Simulation summary

the Pd-Ni-Pt compound Pd8NiPt [Cmmm, #65] was studied in HSE06 (remark: doubtful), where its net magnetic moment μ equals 0.49 Bohr magnetons per atom.

Within HSE12s, MnFeAl2 [Fm-3m] is found to have a net magnetic moment μ of 1.63 Bohr magnetons per atom. As measured, MnFeAl2 (alloy, Pm-3m) has a saturation moment per atom of 0.44 μB (2 K, SQUID).

potassium iron oxide (KFeO3) [R3, #146] was studied in r2SCAN, where its net magnetic moment μ equals 0.00 Bohr magnetons per atom.

RbCrS2 [R3m] (+1% biaxial strain in the (10-10) plane) was studied in PBEsol0, where its net magnetic moment μ equals 0.75 Bohr magnetons per atom.

Within r2SCAN, manganese arsenide (MnAs2) [Pnnm, #58] is found to have a net magnetic moment μ of 0.33 Bohr magnetons per atom.

Within PBEsol, wolframite-type nickel molybdate [P2/c, #13] (+2.4% uniaxial strain along [100]) (remark: not the ground state) is found to have a net magnetic moment μ of 0.33 Bohr magnetons per atom.

cobalt manganese boride (CoMn3B2) [Fmm2, #42] (on the lattice of PdMn3B2) was studied in r²SCAN-L, where its net magnetic moment μ equals 1.59 Bohr magnetons per atom.

Within HSE06, L12 Fe3Pt (+3% biaxial strain in the (111) plane, other dimensions held) is found to have a net magnetic moment μ of 2.45 Bohr magnetons per atom. Experimentally, unstrained Fe0.75Pt0.25 (Pm-3m) has a saturation moment per atom of 2.15 μB.

Within LDA+SOC, the Ca-Ti-Cu compound CaTi2Cu3 [P4/mmm, #123] is found to have a net magnetic moment μ of 0.11 Bohr magnetons per atom.

the V-Co-Ga compound VCo3Ga2 [Cmmm, #65] was studied in mBEEF, where its net magnetic moment μ equals 0.36 Bohr magnetons per atom.

gadolinium silver oxide (GdAgO2) [R-3m, #166] was studied in PBEsol+U, where its net magnetic moment μ equals 1.75 Bohr magnetons per atom.

Within rVV10, vanadium tin selenide (VSn3Se8) [P2/m, #10] is found to have a net magnetic moment μ of 0.07 Bohr magnetons per atom.

magnesium vanadium oxide (MgVO3) [Cmcm, #63] was studied in r²SCAN+D3(BJ)-ATM, where its net magnetic moment μ equals 0.20 Bohr magnetons per atom.

Within HSE06, the Fe-Co-Ga compound FeCo3Ga4 [P4/mmm, #123] (remark: doubtful: the cell isn't fully relaxed) is found to have a net magnetic moment μ of 0.75 Bohr magnetons per atom.

Within rVV10, Hf2VS3Se3 [R3, #146] is found to have a net magnetic moment μ of 0.12 Bohr magnetons per atom.

Ni2In-type MnCoGe (-3% uniaxial strain along [11-20]) was studied in PBEsol, where its net magnetic moment μ equals 0.92 Bohr magnetons per atom. In experiments on MnCoGe (hexagonal Ni2In-type, P63/mmc), the saturation moment per atom is 0.9267 μB (literature measurement).

Within HSE06, Heusler MnRh2Ge is found to have a net magnetic moment μ of 1.27 Bohr magnetons per atom. Measurements on it find a saturation moment per atom of 1.16 μB (L2_1 Heusler).

Within WC, K2FeGeTe4 [I-42m] (-1% uniaxial strain along [001]) is found to have a net magnetic moment μ of 0.50 Bohr magnetons per atom.

Within r2SCAN, Heusler TiCo2Al [Fm-3m] (+1% uniaxial strain along [110]) is found to have a net magnetic moment μ of 0.25 Bohr magnetons per atom. Experiment gives unstrained TiCo2Al (L2_1 Heusler, Fm-3m) a saturation moment per atom of 0.185 μB.

Within r2SCAN, the W-Ru-Ni compound W2RuNi [I4/mmm, #139] (on the lattice of W2RuPt) is found to have a net magnetic moment μ of 0.00 Bohr magnetons per atom.

Within r2SCAN, calcium iron fluoride (CaFeF6) [R-3, #148] is found to have a net magnetic moment μ of 0.50 Bohr magnetons per atom.

Within PBEsol, Rh4Ni [C2/m] is found to have a net magnetic moment μ of 0.13 Bohr magnetons per atom.

Fe6ZnGe [P4/mmm] was studied in OFR2, where its net magnetic moment μ equals 1.77 Bohr magnetons per atom.

Within r²SCAN+D3(BJ), VCl2 (vanadium(II) chloride) [C2/m, #12] is found to have a net magnetic moment μ of 0.00 Bohr magnetons per atom.